Simulation summary

Compound & Symmetry & Case & Theory & Remark & Result & experimental value \\
\hline
Hf8Ir4As3P & Cm & - & LDA & - & DOS near E$_{F}$ (about ±0.4 eV) 0.599 states/eV per atom & - \\
Fe2PtPd3Ir2 & Pmmm & - & PBEsol & - & mean atomic volume 13.8 Å³/atom & - \\
FePt3Ni8 & P2/m & +3% biaxial strain in the (100) plane & PBEsol & - & unit cell dimension a 5.036 Å; b-axis lattice constant 3.714 Å; length of lattice vector c 8.023 Å; crystallographic density D$_{x}$ 12.71 g/cm³; average distance from each atom to its closest neighbor 2.515 Å; shortest Pt–neighbor distance in the first coordination shell 2.514 Å & - \\
trigonal LaLuO$_{3}$ & P3m1 & -1.6% biaxial strain in the (11-20) plane & PBEsol & - & electron band mass 1.07 m0 & - \\
tetragonal Au$_{5}$Cu$_{3}$ & I4mm & at 2 GPa & r2SCAN & - & DOS near E$_{F}$ (about ±0.2 eV) 0.259 states/eV per atom & - \\
UCu2P2 & P-3m1 & +2.25% biaxial strain in the (10-10) plane & r2SCAN & - & DOS near E$_{F}$ (about ±0.2 eV) 0.350 states/eV per atom; electron spin polarization in an energy window around E$_{F}$ 88.08 %; highest spin magnetic moment among all atomic sites 2.092 μB & unstrained UCu2P2 (P-3m1): ordered moment = 2 μB (for U) \\
orthorhombic Sb$_{2}$Ga$_{3}$As$_{5}$ & Imm2 & - & HSE06 & - & theoretical band gap 1.14 eV & - \\
orthorhombic SrCu$_{2}$O$_{3}$ & Pmmn & at 5 GPa & HSE06 & - & DOS near E$_{F}$ (about ±0.4 eV) 0.200 states/eV per atom & - \\
tetragonal CaInAlSe$_{4}$ & I$\bar{4}$ & +2% biaxial strain in the (100) plane & r2SCAN & - & electron band mass 0.33 m0 & - \\
C10H22MnN4O16P4 & P-1 & at 2.5 GPa & r²SCAN+rVV10 & doubtful & electron band mass 6.70 m0 & - \\
ZrAl5C4 & P3m1 & - & PBEsol & - & E$_{form}$ 0.09 eV/atom & - \\
rhombohedral Cu$_{2}$Cr$_{3}$NbS$_{8}$ & R$\bar{3}$m & - & HSE06 & - & mean atomic volume 17.7 Å³/atom & - \\
monoclinic Ru$_{2}$Pd$_{8}$Ga & C2/m & - & PET-OMat-S (machine-learned potential) & - & min. optical phonon freq. at Γ (imag. as negative) 77.35 cm-1 & - \\
YZnPb & P63/mmc & -2.25% biaxial strain in the (11-20) plane & r2SCAN & - & unit cell dimension a 4.469 Å; length of lattice vector c 15.92 Å; crystallographic density D$_{x}$ 8.560 g/cm³; average distance from each atom to its closest neighbor 2.808 Å; shortest Zn–neighbor distance in the first coordination shell 2.695 Å; d$_{max}$ from Zn to its first coordination shell 2.946 Å & - \\
tetragonal IrNiSi & P4/nmm & - & BLYP & - & DOS near E$_{F}$ (about ±0.2 eV) 0.764 states/eV per atom & - \\
tetragonal BaLaMnO$_{4}$ & I4mm & - & PBEsol & - & magnetic moment 0.55 μ_B/atom & - \\